Calculated properties

With r²SCAN+rVV10, we obtain for trigonal Hf1 Mo1 Te6 Zr1 in P3m1, trigonal a crystallographic density Dx of 7.294 g/cm^3, a mean distance to the closest neighbouring atom of 2.838 Å, a cell parameter a of 3.844 Å, a unit-cell edge length c of 20.12 Å and a mean distance d_avg of the 6 nearest atoms from the Mo site of 2.777 Å.
With r²SCAN+rVV10, we obtain for tetragonal Cu2 Hg1 O2 Se2 Sr2 in I4/mmm, tetragonal an electronic DOS in a window of about ±0.2 eV centered on the Fermi energy of 0.049 states/eV per atom.
With LDA (VWN), we obtain for SrPdAuSi2 in I-4m2 (+2.4% uniaxial strain along [110], other dimensions held) an electronic DOS in a window of about ±0.2 eV centered on the Fermi energy of 0.456 states/eV per atom.
Calculations on rhombohedral antimony with SevenNet-0+D3(BJ) (machine-learned potential) yield a maximum zone-centre phonon frequency ω_max of the modelled cell of 135.5 cm-1.
With MACE-MPA-0 (machine-learned potential), we obtain for rhombohedral As1 Cd1 In1 S1 in R3m, rhombohedral (uniaxially strained by +1.5% along [0001], zero transverse strain) a strain energy per atom of 1.958 meV per atom and a σ_uniaxial (tensile > 0) of 1.472 GPa.
Calculations on monoclinic As2 O1 Se2 in P2₁, monoclinic with r²SCAN+D4 yield a hole effective mass (harmonic mean over directions) of 0.252 m_0.
With HSE06+D3, we obtain for monoclinic Ca1 Cl1 I1 in C2/m, monoclinic (under uniaxial strain of -3% in the [001] direction) a longest Ca bond length in the first coordination shell of 2.755 Å and a strain averaged over the two transverse directions of 0.673 %.
With HSE, we obtain for monoclinic Ga2 S2 Se1 in Cc, monoclinic (under biaxial strain of -3% in the (001) plane) (remark: doubtful: two programs disagree under PBEsol) a mean distance to the closest neighbouring atom of 2.268 Å and a minimum first-shell distance around Ga of 2.199 Å.
With GGA-PBEsol, we obtain for tetragonal Ag1 Ga1 Hg2 Se4 in I4̄2m, tetragonal a lowest zone-centre optic mode frequency (negative when imaginary) of 22.35 cm-1.
With r²SCAN, we obtain for tetragonal Ga2 Li1 Na1 Se4 in I4̄, tetragonal a lowest zone-centre optic mode frequency (negative when imaginary) of 63.33 cm-1, an average high-frequency dielectric constant of 5.091, a directionally averaged long-wavelength refractive index of 2.256 and a birefringence Δn (ne − no) of 0.050.
With HLE17, we obtain for rhombohedral Au3 Nb1 Se1 Te3 in R3m, rhombohedral a hole effective mass (harmonic mean over directions) of 0.418 m_0.
With GGA-PBEsol, we obtain for tetragonal Au2 La1 Nb1 Ta1 in I4̄m2, tetragonal a volume per atom of 21.2 Å³/atom.
Calculations on tetragonal Co1 Pd8 in I4/mmm, tetragonal with vdW-DF2 yield a net magnetic moment μ of 0.52 Bohr magnetons per atom.
Calculations on Ti5Rh4Al in P4/mmm with MACE-MPA-0 (machine-learned potential) yield an E_f of -0.66 eV per atom.
With PBEsol+DMFT, we obtain for WV2 in Fd-3m a maximum long-time d-shell magnetic moment in the paramagnetic phase of 0.085 μB, a highest instantaneous on-site magnetic moment of the d electrons of 1.840 μB and a quasiparticle mass renormalisation of 1.160.
With HSE, we obtain for orthorhombic Au1 Mg3 Zn2 in Amm2, orthorhombic an E_f of -0.24 eV per atom.
Calculations on tetragonal caesium calcium bromide in P4/mbm, tetragonal with G0W0+BSE yield a n at 589 nm including e–h interaction of 1.786.
With r²SCAN, we obtain for cubic tungsten triselenide in Im3̄, cubic (under biaxial strain of -2% in the (001) plane) a crystallographic density Dx of 8.057 g/cm^3, a mean distance to the closest neighbouring atom of 2.464 Å, a minimum first-shell distance around W of 2.457 Å, a longest W bond length in the first coordination shell of 2.484 Å and a strain component in the direction normal to (001) of 0.850 %.
With GGA-PBEsol, we obtain for TiMo2Sb in Ama2 an electron-phonon resistivity at 300 K of 38.4 μΩ·cm.
With r²SCAN+D3(BJ)-ATM, we obtain for tetragonal Mg1 N1 Sc1 Y2 in P4/mmm, tetragonal a volume per atom of 21.4 Å³/atom.
In the lab, Nb1 Rh1 Si1 (Pnma) shows a volume of 14.48 Å³/atom (diffraction). With MS2, we obtain for cubic Nb1 Rh1 Si1 in F4̄3m, cubic a volume per atom of 16.8 Å³/atom.
With GGA-PBEsol, we obtain for monoclinic Pb1 S4 Sn2 Zn1 in Cm, monoclinic (under biaxial strain of +3% in the (100) plane) a volume per atom of 24.7 Å³/atom.
With r²SCAN+D4, we obtain for Cd2SSe in I-42d a calculated Eg^dir of 1.286 eV.
Calculations on monoclinic Nb4 Ta1 W1 in P2/m, monoclinic with HSE yield a volume per atom of 17.4 Å³/atom.
With HSE, we obtain for monoclinic Cd1 Li1 Na1 O2 in C2/m, monoclinic ((001) plane strained biaxially by +2.25%, remaining dimensions unchanged) a calculated energy gap of 2.38 eV.
Calculations on HfV2Al3In in Fmm2 with LAK yield an electronic DOS in a window of about ±0.4 eV centered on the Fermi energy of 0.514 states/eV per atom.
Calculations on rhombohedral Ca1 Ga3 Li1 Ru1 in R3m, rhombohedral (under biaxial strain of +0.75% in the (0001) plane) with r²SCAN+SOC yield a volume per atom of 17.7 Å³/atom.
Calculations on monoclinic Se4 Sn1 Ti1 in C2/m, monoclinic (under biaxial strain of +2.4% in the (100) plane) with rVV10 (remark: without LO-TO splitting) yield a highest optical phonon frequency at Γ of 244 cm-1.
Experiment gives Cd0.5Zn0.5S0.5Se0.5 (wurtzite, P63mc) a band gap of 2.43 eV (film, 300 K, optical transmission). With mBEEF, we obtain for CdZnSSe in R3m a calculated energy gap of 1.52 eV.
Calculations on trigonal Mg1 Se1 Te2 Zn2 in P3m1, trigonal (under uniaxial strain of +2.4% in the [0001] direction) with revTPSS yield a strain energy per atom of 2.843 meV per atom and a σ_uniaxial (tensile > 0) of 1.693 GPa.
With GGA-PBEsol, we obtain for TiMoCAs in P63mc an electronic DOS in a window of about ±0.2 eV centered on the Fermi energy of 0.498 states/eV per atom, a G_VRH of 118.6 GPa, a Young's modulus (Voigt–Reuss–Hill average) of 299.7 GPa, an elastic stiffness constant C11 of 336.8 GPa, an elastic stiffness constant C12 of 112.2 GPa and an elastic stiffness constant C13 of 172.0 GPa.
Calculations on tetragonal Ag1 Ga1 Li1 Sc1 in I4̄m2, tetragonal with HSE yield a volume per atom of 16.6 Å³/atom.